[HSE06@PBE] monoclinic ordered RuGe0.5Si0.5 in P21, -0.8% uniaxial strain along [001] (remark: doubtful: the step to a band edge, which was taken from another method's bands, may not hold here): computed smallest direct gap = 0.318 eV; vs experiment: unstrained RuGe0.5Si0.5 (alloy, P213): band gap 0.2 eV (electrical transport)
[LDA] orthorhombic MgAg2 in Immm, -0.75% uniaxial strain along [001]: lattice constant a = 3.024 Å, lattice constant b = 3.801 Å, lattice constant c = 8.649 Å, density = 8.019 g/cm³, mean distance to the nearest neighbour = 2.822 Å, shortest distance from Mg to its first shell of neighbours = 2.822 Å
[LDA] ZnSnN2 in R3m, +2% biaxial strain in the (0001) plane: volume = 13.5 Å³ per atom
[PBE] BaNiAuGa2 in P4/nmm: largest spin moment on one atom = 0.000 μB
[PBE] trigonal YLuO3 in P3m1: computed smallest direct gap = 4.104 eV
[PBEsol] orthorhombic LiNi3Cu3Ga in Amm2: density of states within about 0.2 eV of the Fermi level = 0.540 states/eV per atom
[LDA] tetragonal Ag2YInSe4 in I-4: density = 5.576 g/cm³, mean distance to the nearest neighbour = 2.594 Å, lattice constant a = 5.963 Å, lattice constant c = 12.32 Å, mean distance from the Se site to its 4 nearest neighbours = 2.612 Å
[PBE+U] Cu2CrMnO4 in C2/c: lattice constant a = 9.768 Å, lattice constant b = 7.529 Å, lattice constant c = 6.226 Å, β of the conventional cell = 126.1 °